Calculated properties

Within PET-MAD-S 1.6+D3(BJ) (machine-learned potential), the (110) surface of ScAlN2 in P4/mmm (6.4 Å film) is found to have a surface energy σ of 1.61 J/m².
PdNiGeSi in Pmc2<sub>1</sub>, orthorhombic was studied in MACE-MPA-0 (machine-learned potential), where its average volume per atom equals 14.2 Å3/atom.
Within HSEsol, the (010) face of ordered Al<sub>0.25</sub>Ga<sub>0.75</sub>N in Cm, monoclinic (t<sub>film</sub> = 6.3 Å) is found to have a calculated E<sub>g</sub>^dir of 3.324 eV. In the lab, Al0.25Ga0.75N (alloy, P63mc) shows a band gap of 3.95 eV (film, 106 nm, 300 K, spectroscopic ellipsometry).
Y<sub>3</sub>BiO<sub>4</sub>Se<sub>2</sub> in Amm2, orthorhombic was studied in PBEsol, where its lattice parameter a equals 5.385 angstrom, its b-axis length equals 5.389 angstrom, its lattice constant c equals 11.97 angstrom, its crystallographic density D<sub>x</sub> equals 6.669 g cm⁻³, its mean nearest-neighbour distance equals 2.417 angstrom and its mean separation ⟨d⟩ between selenium and its 20 closest neighbors equals 3.485 angstrom.
Within LDA, a film with its surfaces parallel to the (001) planes of GdSb (roughly 9 Å in thickness, outermost Gd sites occupied by Lu) (remark: doubtful) is found to have a density of states within about 0.2 eV of the Fermi energy of 0.194 states/eV per atom and a degree of spin polarisation around E<sub>F</sub> of -30.26 %.
Co<sub>2</sub>ZrSi<sub>2</sub> in I4/mmm, tetragonal was studied in PBEsol, where its density of states within about 0.4 eV of the Fermi energy equals 0.554 states/eV per atom.
The N<sub>P</sub><sup>0</sup> defect in Ga<sub>2</sub>Al<sub>2</sub>N<sub>3</sub>P in P3m1, trigonal (32-site supercell, all Δμ = 0 relative to the elemental phases) was studied in PBE (remark: doubtful: it includes the strain energy of another functional's geometry), where its defect formation energy equals -2.40 eV.
Within MACE-MPA-0 (machine-learned potential), the (100) face of ordered W<sub>0.25</sub>Mo<sub>0.75</sub> in C2/m, monoclinic (t<sub>film</sub> = 4.4 Å) is found to have a surface energy σ of 2.68 J/m².